Calculated properties

Calculations on Hf₃SiO₈ (I4̄2m) with HSE06+BSE yield a binding energy E_bind of the lowest momentum-direct exciton of 0.950 eV, an E_opt (first bright exciton) of 5.972 eV and a BSE refractive index at 589 nm of 2.052.

With DFT-PBEsol, we obtain for Ga₆Ni₂Co₃Rh (I4/mmm) (-1.5% (110) biaxial strain) a spin polarisation in the vicinity of the Fermi level of -0.17 %, a largest local spin magnetic moment μ_spin of 0.303 Bohr magnetons, a strain energy per atom of 1.574 meV atom⁻¹ and a direction-averaged in-plane stress σip (positive for tension) of -0.498 GPa.

Calculations on AuRhBa₄ (C2/m) with MACE-MPA-0 (machine-learned potential) yield a G_Hill of 5.78 GPa, an E_VRH of 14.71 GPa, a ν_VRH of 0.272, a speed of sound (longitudinal, polycrystalline) of 1.946 km s⁻¹, a speed of sound (shear waves, polycrystal) of 1.089 km s⁻¹ and an elastic-constant Debye temperature TD of 99.15 K.

Calculations on Ir₂La₂MgLiSi₄ (C222) with DFT-HSE06 yield a N(E) within ~0.2 eV of EF of 0.485 states/eV per atom.

With r²SCAN+rVV10, we obtain for RePt2SSe5 (P3m1) (remark: doubtful) a minimum optical phonon frequency ω_min at the Γ point (imaginary modes negative) of 25.36 cm⁻¹.

Calculations on C40 molybdenum disilicide with TPSS yield a median optical transition energy of 3.012 eV.

Calculations on SnHgPb₂Te₄ (R3m) with DFT-PBEsol yield an enthalpy of formation of -0.25 eV/atom.

Calculations on MgLa2Li3Al4 (P-4m2) with DFT-HSE06 yield a cell volume per atom of 22.3 Å³ per atom.

Calculations on TiRh2Al (Fm-3m) with DFT-r2SCAN yield a ρ_calc of 8.307 g cm⁻³, a mean nearest-neighbour distance of 2.631 Å, an a of 6.077 Å and a ⟨dNN⟩ (Rh site, 8-fold coordination) of 2.631 Å.

Calculations on Co5Ni (Cmmm) (-0.8% uniaxial strain along [100]) with DFT-r2SCAN yield an a of 3.483 Å, a cell length b of 10.52 Å, a lattice parameter c of 3.523 Å, a ρ_calc of 9.092 g cm⁻³, a mean nearest-neighbour distance of 2.470 Å and a distance from cobalt to the closest atom in its first coordination shell of 2.469 Å.

With sX-LDA, we obtain for InAl3As4 (Fmm2) (remark: doubtful: it includes the strain energy of another functional's geometry) a total energy with respect to the Pmm2-ordered phase of -4.997 meV atom⁻¹.

With vdW-DF-cx, we obtain for Mg₂CuCdO₄ (Pmm2) a N(E) within ~0.2 eV of EF of 0.247 states/eV per atom and a largest local spin magnetic moment μ_spin of 0.001 Bohr magnetons.

Calculations on AlAg5Zn2 (I4/mmm) with PET-OMAD-S (machine-learned potential) yield a cell volume per atom of 15.7 Å³ per atom.

With AM05, we obtain for AlYCO (P6₃mc) a cell volume per atom of 13.3 Å³ per atom.

Calculations on RbCoC4O4 (I-4) with PET-OMat-S (machine-learned potential) yield a bulk modulus B0 of 6 GPa.

Calculations on CuNiLaNaAs₂ (P6̄m2) (+1.6% (0001) biaxial strain) with r²SCAN-L yield a theoretical Eg of 0.00 eV.

Calculations on In₄Ta₂Sc (I4/mmm) with DFT-PBEsol yield an enthalpy of formation of -0.05 eV/atom.

Calculations on β-arsenic telluride (R3̄m) (+0.75% (0001) biaxial strain) with PET-OMat-S+D3(BJ) (machine-learned potential) yield a cell volume per atom of 27.3 Å³ per atom. In the lab, unstrained As2Te3 (C2/m) shows a volume of 28.45 Å³/atom (diffraction).

Calculations on MoNb₄Ta₄ (I4/mmm) with DFT-r2SCAN yield an a of 9.875 Å, a lattice parameter c of 3.271 Å, a ρ_calc of 12.40 g cm⁻³ and a mean nearest-neighbour distance of 2.807 Å.

Calculations on In₃La₄ (R3̄) with PET-MAD-S 1.6 (machine-learned potential) yield a cell volume per atom of 31.4 Å³ per atom.

Calculations on ordered P₄Se₀.₅S₂.₅ (C2/m) with vdW-DF-C09 yield a N(E) within ~0.4 eV of EF of 0.162 states/eV per atom.

Calculations on Rh₃Cr (Pm3̄m) (uniaxial [111] strain of +3.6%, laterally clamped) with SevenNet-0 (machine-learned potential) yield a strain energy per atom of 19.25 meV atom⁻¹ and an applied uniaxial stress (σ > 0 for tension) of 11.68 GPa.

With DFT-r2SCAN, we obtain for RuMn₅ (Amm2) (remark: doubtful: a missing or small moment may come from starting with too little spin, or none) an enthalpy of formation of 0.44 eV/atom.

Calculations on MgSc2Fe (P4/mmm) with HSE12s yield a cell volume per atom of 19.4 Å³ per atom.

Calculations on TiCrCl₅ (Immm) with DFT-r2SCAN yield a ρ_calc of 2.642 g cm⁻³, a mean nearest-neighbour distance of 2.350 Å, an a of 4.630 Å, a cell length b of 7.881 Å, a lattice parameter c of 9.547 Å and an average first-shell bond length around the Cl site of 2.372 Å.

Calculations on Al₈AgNi₆Rh (Cmmm) with PET-OMat-S (machine-learned potential) yield a minimum optical phonon frequency ω_min at the Γ point (imaginary modes negative) of 74.78 cm⁻¹.

With r²SCAN+rVV10, we obtain for Ni₁₂PtFe₃ (P4/mmm) an enthalpy of formation of -0.11 eV/atom.

Calculations on Sr3Sc2TiO9 (P-3m1) with DFT (LDA) yield a N(E) within ~0.4 eV of EF of 0.678 states/eV per atom.

Calculations on Co₃PdPt₂ (P3m1) with HSE12 yield a N(E) within ~0.2 eV of EF of 0.326 states/eV per atom, a spin polarisation in the vicinity of the Fermi level of -19.81 % and a largest local spin magnetic moment μ_spin of 2.470 Bohr magnetons.

With B1WC, we obtain for OsMnBaO₆ (P312) (magnetic ordering: UUD) (remark: doubtful) an energy relative to the ferromagnetically initialized state of -139.5 meV per Mn atom.

With DFT-PBEsol, we obtain for Lu₂PBi (P4/nmm) a N(E) within ~0.2 eV of EF of 0.201 states/eV per atom.

With DFT-r2SCAN, we obtain for ZrPbSc₂O₆ (R3) a cell volume per atom of 13.1 Å³ per atom.